{"formula": "rhombohedral TaAu3SSe3", "sg": "R3m, No. 160", "xc": "HSE06 hybrid DFT", "theoretical E_g [eV]": 1.22}
{"formula": "rhombohedral InBNAs", "sg": "R3m, No. 160", "xc": "HSE12s", "theoretical E_g [eV]": 0.00}
{"formula": "orthorhombic Lu4PbBaO8", "sg": "Amm2, No. 38", "case": "+3% biaxial strain in (001), no Poisson relaxation", "xc": "r²SCAN+rVV10+SOC", "theoretical E_g [eV]": 2.98}
{"formula": "Ga3AlPSb3", "sg": "Amm2", "case": "on the lattice of Ga3AlPAs3", "xc": "TASK", "theoretical E_g [eV]": 0.67}
{"formula": "orthorhombic TiSSe", "sg": "Pnma, No. 62", "case": "with the lattice vectors of ZrSSe", "xc": "evGW@r²SCAN", "theoretical E_g [eV]": 1.52}
{"formula": "orthorhombic AgSbS2", "sg": "Pnma, No. 62", "xc": "DFT (PBEsol)", "theoretical E_g [eV]": 1.23, "measured": "AgSbS2 (miargyrite, monoclinic, Cc): band gap 1.72 eV (powder, diffuse reflectance spectroscopy)"}
{"formula": "orthorhombic Pd2Ta", "sg": "Cmcm, No. 63", "case": "+1.6% isotropic strain within the (001) plane", "xc": "r²SCAN-L", "theoretical E_g [eV]": 0.00}
{"formula": "monoclinic ZrHf2S2Se4", "sg": "C2/m, No. 12", "case": "-3% biaxial strain in (001), no Poisson relaxation", "xc": "rVV10", "theoretical E_g [eV]": 0.19}
{"formula": "Zn2SiO4-III", "case": "+4.5% shear deformation between [001] and [010]", "xc": "r2SCAN meta-GGA", "theoretical E_g [eV]": 3.36, "measured": "unstrained Zn2SiO4 (willemite, R-3): band gap 5.4 eV"}
{"formula": "La2AgCu", "sg": "Fm-3m", "xc": "HSE06 hybrid DFT", "theoretical E_g [eV]": 0.00}
{"formula": "tetragonal GaCoSr", "sg": "P4/nmm, No. 129", "xc": "HISS", "theoretical E_g [eV]": 0.00}
{"formula": "Zn2HgAsI3", "sg": "Pm", "case": "+0.8% biaxial strain in the (010) plane", "xc": "r2SCAN meta-GGA", "theoretical E_g [eV]": 1.19}
{"formula": "anatase TiO2", "sg": "I41/amd", "xc": "DD-r²SCANH", "theoretical E_g [eV]": 3.94, "measured": "band gap 3.2 eV (anatase)"}
{"formula": "rhombohedral As2S2Te", "sg": "R3m, No. 160", "xc": "HSE06 hybrid DFT", "theoretical E_g [eV]": 1.23}
{"formula": "orthorhombic La5Si", "sg": "Cmmm, No. 65", "xc": "LDA (VWN)", "theoretical E_g [eV]": 0.00}
{"formula": "tetragonal ordered CdSe0.5S0.5", "sg": "P-4m2, No. 115", "case": "1/1 superlattice", "xc": "PBE0", "theoretical E_g [eV]": 2.39}